In experiments on LiInTe2 (tetragonal, I-42d), the static permittivity is 7.9.
Q: What does r²SCAN+rVV10 give for LiInTe₂ (lithium indium ditelluride) [Pna2₁]?
A: The static dielectric constant is 8.8.

Q: What does r²SCAN give for Tl₃InSb₂Te₂Se₄ [C2/m]?
A: The static dielectric constant is 109.7.

Task: estimate the r²SCAN+U result for AgVO₃ (silver vanadium trioxide) [Pm].
Answer: static dielectric constant 17.0

Q: What does r²SCANh give for CdSn₃GeTe₂Se₃ [P3m1]?
A: The static dielectric constant is 57.7.

Task: estimate the r²SCAN result for KTlRe₂O₈ [I4̄].
Answer: static dielectric constant 7.3

Experiment gives MgO (phase not stated) a static permittivity of 9.6 (80 K, at 10-1000 GHz).
Task: estimate the r²SCAN result for wurtzite magnesium monoxide.
Answer: static dielectric constant 5.8

Task: estimate the r²SCAN+U, with HSE06's ε∞ result for GdFeO₃ (gadolinium ferrite) [R3c].
Answer: static dielectric constant 25.0

Q: What does r²SCANh give for TlBaTiTaO₆ [R3m]?
A: The static dielectric constant is 48.1.

Experiment gives Al2O3 (phase not stated) a static permittivity of 9.6 (293 K, at 3 GHz).
Q: What does r²SCAN give for Al₂O₃ (aluminum(III) oxide) [C2/m]?
A: The static dielectric constant is 8.1.

Q: What does r²SCAN+U give for VO₂F (vanadium dioxide fluoride) [Cc]?
A: The static dielectric constant is 31.3.

As measured, HBO2 (II, P21/c) has a static permittivity of 4.21 (ceramic, microwave frequency, cold sintered, 94.5% dense).
Q: What does r²SCAN give for HBO2 [P21]?
A: The static dielectric constant is 6.2.

Q: What does r²SCAN+D4 give for La₂Sc₂TeSe₅ [Amm2]?
A: The static dielectric constant is 22.8.

Task: estimate the r²SCAN+U, with HSE06's ε∞ result for NaGdTiMoO6 [P21].
Answer: static dielectric constant 39.0

Task: estimate the r²SCANh result for BeCN2 [I-42d].
Answer: static dielectric constant 6.5

Q: What does r²SCAN give for Li₂ThAs₂ [P3̄m1]?
A: The static dielectric constant is 20.0.

Experiment gives ScN (Fm-3m) a static permittivity of 29.5 (film, spectroscopic ellipsometry).
Q: What does r²SCANh give for rock-salt ScN [Fm-3m]?
A: The static dielectric constant is 44.5.

Task: estimate the r²SCAN+rVV10 result for K2NaSbSe2S2 [Fmm2].
Answer: static dielectric constant 7.7

Task: estimate the GGA-PBEsol result for TaOBr3 [P21/m].
Answer: static dielectric constant 15.7

Q: What does HSE give for Li₃Ba₂NbN₄ [C2/c]?
A: The static dielectric constant is 19.4.

Q: What does HSEsol give for Ba₅Hf₄S₁₃ [I4/mmm]?
A: The static dielectric constant is 61.0.

Task: estimate the HSE result for YTiOsO₆ [P312].
Answer: static dielectric constant 25.6

Q: What does r²SCAN give for Si11As6H6F4 [P3]?
A: The static dielectric constant is 6.9.

Task: estimate the r²SCANh result for ZnAlON [I2₁2₁2₁].
Answer: static dielectric constant 8.9

As measured, ZnTa2O6 (Pbcn) has a static permittivity of 38 (ceramic, 298 K).
Task: estimate the HSEsol result for ZnTa₂O₆ (zinc tantalate) [R3].
Answer: static dielectric constant 48.9

Task: estimate the r²SCAN result for TiGeO₄ [P2₁/c].
Answer: static dielectric constant 130.6

Q: What does r²SCAN give for Rb3Sc(PO4)2 [P-3m1]?
A: The static dielectric constant is 10.8.

Task: estimate the B3LYP result for Ga₂Ti₈GeO₂₁ [Imm2].
Answer: static dielectric constant 21.6

Task: estimate the r²SCANh result for Cd2SnSiP4 [I-4].
Answer: static dielectric constant 12.1

Q: What does r²SCAN give for Al₆WO₁₂ [R3̄]?
A: The static dielectric constant is 15.6.

In the lab, ZrTiO4 (Pbcn) shows a static permittivity of 42.
Task: estimate the r²SCAN result for ZrTiO4 [I41/a].
Answer: static dielectric constant 29.9

Q: What does r²SCANh give for MgCN₂ (magnesium carbodiimide) [R3̄m]?
A: The static dielectric constant is 8.0.

Q: What does r²SCAN give for Tl₂BiInSe₄ [R3̄m]?
A: The static dielectric constant is 57.2.